Calculated properties

In the lab, SeTl (I4/mcm) shows a volume of 28.02 Å³/atom (diffraction). When SeTl in Fm-3m, no. 225 is calculated with r2SCAN+rVV10, the volume is 27 Å³/atom.
We ran r2SCAN+rVV10 on BeNSY in P63mc, no. 186 and found that its volume is 15 Å³/atom.
When CmWO3N in P1, no. 1 is calculated with r2SCAN+rVV10, the volume is 13 Å³/atom.
When B2BeC2 in P3m1, no. 156 is calculated with DFT-r2SCAN, the volume is 8 Å³/atom.
We ran DFT-r2SCAN on As2S11Si4 in Cm, no. 8 and found that its volume is 32 Å³/atom.
When DyPt4In in F-43m is calculated with DFT-PBE, the volume is 19 Å³/atom.
We ran DFT-PBE on BrCsIK in C2/m, no. 12 and found that its volume is 59 Å³/atom.
Measurements on BeLiSb (P63mc) find a volume of 16.78 Å³/atom (diffraction). When BeLiSb in F-43m, no. 216 is calculated with DFT-r2SCAN, the volume is 17 Å³/atom.